{"compound": "hexagonal Lu2O3", "method": "PET-OMat-S (machine-learned potential)", "VRH shear modulus G [GPa]": 46.06, "polycrystalline Young's modulus (Hill) [GPa]": 125.9, "single-crystal elastic constant C11 [GPa]": 273.4, "single-crystal elastic constant C12 [GPa]": 155.9, "single-crystal elastic constant C13 [GPa]": 103.7, "single-crystal elastic constant C33 [GPa]": 191.3, "experimental value": "Lu2O3 (Ia-3): Young's modulus 178 GPa (ceramic); Lu2O3 (Mn2O3 type, Ia-3): shear modulus 69.31 GPa (polycrystal, 293 K, 96% dense, resonance)"}
{"compound": "CuSr2TeO6", "space_group": "I4/m", "system": "+2.4% biaxial strain in the (001) plane", "method": "r2SCAN meta-GGA", "lattice parameter along the a axis [Å]": 5.554, "lattice parameter c [Å]": 8.292, "mass density [g/cm³]": 6.004, "average nearest-neighbour interatomic distance [Å]": 2.084, "minimum first-shell distance around O [Å]": 1.908, "longest O–X distance (X = first-shell neighbor) [Å]": 2.030, "experimental value": "unstrained CuSr2TeO6 (I4/m): a = 5.431, c = 8.466 Å (diffraction)"}
{"compound": "Be3MgS3Se", "space_group": "R3m", "method": "DFT (PBEsol)", "static dielectric constant": 8.1}
{"compound": "AgGaS2", "space_group": "P-6m2", "method": "PBE+D3(BJ)", "DOS within ~0.2 eV of E_F [states/eV per atom]": 0.374}
{"compound": "Nb3S4Se2", "system": "sheet", "method": "GFN1-xTB (tight binding)", "DOS within ~0.2 eV of E_F [states/eV per atom]": 1.514}
{"compound": "In2Ga3Al3N8", "space_group": "Pm", "method": "HSE06@PBE", "calculated VBM–CBM gap [eV]": 2.10}
{"compound": "HfNF", "space_group": "F-43m", "method": "rSCAN", "atomic volume [Å³/atom]": 11.1}
{"compound": "GeInSbSe4", "system": "isolated sheet, on the lattice of GeBiSbSe4", "method": "rev-vdW-DF2", "remark": "doubtful: the gap is so narrow that the bands may be crossed or inverted", "calculated E_g^dir [eV]": 0.495}
{"compound": "L12 Pd3Ti", "space_group": "Pm-3m", "method": "DFT (PBE)", "average Fermi velocity [10⁵ m/s]": 2.373, "Drude plasma energy ħω_p averaged over directions [eV]": 2.554, "directionally averaged resistivity–mean free path product [10⁻¹⁶ Ω m²]": 32.08}
{"compound": "TiPbCu2O4", "space_group": "I-4m2", "system": "at 20 GPa", "method": "DFT (PBE)", "remark": "doubtful", "DOS within ~0.2 eV of E_F [states/eV per atom]": 0.233}
{"compound": "Al2In2S3Se", "space_group": "Pm", "system": "-1.5% biaxial strain in the (010) plane", "method": "DFT (PBEsol)", "lattice parameter along the a axis [Å]": 4.470, "lattice parameter b [Å]": 3.826, "lattice parameter c [Å]": 10.13, "mass density [g/cm³]": 4.396, "average nearest-neighbour interatomic distance [Å]": 2.423, "minimum first-shell distance around Se [Å]": 2.610}
{"compound": "rock-salt TiC", "space_group": "Fm-3m", "method": "WC+SOC", "DOS within ~0.2 eV of E_F [states/eV per atom]": 0.147}